Calculated properties

Within revPBE, MoVC2 (P-3m1) is found to have a theoretical band gap E_g of 0.00 eV.

Ti2HfCN2 (P3m1) was studied in PBE, where its theoretical band gap E_g equals 0.00 eV.

SrMoSe4 (I4_1/a, #88) was studied in HSE06@PBE, where its theoretical band gap E_g equals 1.17 eV.

boron nitride (Fmm2, #42) (2 GPa) was studied in GW (G0W0@PBE), where its theoretical band gap E_g equals 4.60 eV. Experiment gives BN (h-BN, P63/mmc) at ambient pressure a band gap of 5.9 eV (approximate).

hawleyite (cadmium sulfide) (4 GPa) was studied in PBEsol, where its theoretical band gap E_g equals 1.12 eV. In experiments on CdS (F-43m) at ambient pressure, the band gap is 2.5 eV.

Within PBE0@PBE, B1 strontium sulfide (+3.6% biaxial strain parallel to (001), zero out-of-plane strain) is found to have a theoretical band gap E_g of 4.25 eV. In experiments on unstrained SrS (Fm-3m), the band gap is 4.1 eV (298 K).

fcc ruthenium was studied in PBEsol, where its theoretical band gap E_g equals 0.00 eV. Measurements on Ru (hexagonal, P63/mmc) find a band gap of 0 eV (a metal, no gap).

Within PBE+D3(BJ), cristobalite-type boron phosphate (I-4, #82) (1.5 GPa) is found to have a theoretical band gap E_g of 7.60 eV.